Simulation summary

crystal	space group	experiment	method	volume [Å³ per atom]
C6H6N4S2	P21/c	volume 10.74 Å³/atom (150 K, diffraction)	r2SCAN+rVV10	10
Y3Mg3Ag2Ga	P-62m	-	r2SCAN meta-GGA	23
IrV2Se6	P-1	-	r2SCAN+rVV10	21
MoB2	P63/mmc	MoB2 (P6/mmm): volume 8.27 Å³/atom (diffraction)	r2SCAN meta-GGA	9
Zr2Rh2In3	C2/m	-	r2SCAN meta-GGA	20
SrOsO3	C2/m	-	r2SCAN meta-GGA	15
Ra2BiI	R-3m	-	r2SCAN+rVV10	50
SrAu5Ga	I-4m2	-	r2SCAN meta-GGA	20
Gd2MnCrO6	P21/c	-	r2SCAN+U	11
La5Ru2Pt	I4/mcm	-	r2SCAN meta-GGA	27
La13Gd3O24	P1	-	r2SCAN meta-GGA	18
CaLa2Y4	R-3m	-	r2SCAN meta-GGA	36
Zr3Nb2Ir3	P63/mcm	-	r2SCAN meta-GGA	18
Ti2AgSn	P4/mmm	-	r2SCAN meta-GGA	18
K4Er3InO8	R-3m	-	r2SCAN meta-GGA	15
Fr2Cr3Se6	C2/m	-	r2SCAN+rVV10	28
Li3La2AlSn4	P-4m2	-	r2SCAN meta-GGA	23
CsBaCr3F12	C2/c	volume 15.51 Å³/atom (diffraction)	r2SCAN+U	15
C28H16Cu2F8N2O10	P-1	-	r2SCAN+rVV10	10
CaCu2Al	R-3m	-	r2SCAN meta-GGA	19
Zr2CuAl3	R-3m	-	r2SCAN meta-GGA	17
CaCrF5	Immm	CaCrF5 (C2/c): volume 14.11 Å³/atom (diffraction)	r2SCAN+U	14
Tl4PbBr6	R-3c	-	r2SCAN+rVV10	34
Tutton salt K2Zn(SeO4)2·6H2O	-	-	r2SCAN meta-GGA	11
Y2RhZn2	C2/c	-	r2SCAN meta-GGA	20
BaSnTe2	P4/mmm	-	r2SCAN+rVV10	38
ordered W0.75Mo0.25Te2	P-6m2	-	r2SCAN+rVV10	26
RhBrCl2	C2/m	-	r2SCAN+rVV10	23
Y7O6F9	C2	-	r2SCAN meta-GGA	13
CaHfBi2	R-3m	-	r2SCAN+rVV10	29
Mn3SnGe2	P6/mmm	-	r2SCAN meta-GGA	17
Pr2Pd3Ge5	Ibam	-	r2SCAN meta-GGA	19